Computed values

PBEsol gives HfNb3Si4 [No. 59] an E_f of -0.44 eV/atom.
Measurements on HfTiO4 (orthorhombic alpha-PbO2 type, disordered, Pbcn) find a formation enthalpy of -2034 kJ/mol, or -3.513 eV/atom (powder, 298 K, oxide-melt solution calorimetry with tabulated oxide enthalpies). LDA predicts that HfTiO4 [P21/m] (remark: doubtful: it includes the strain energy of another functional's geometry) has an E_f of -3.65 eV/atom.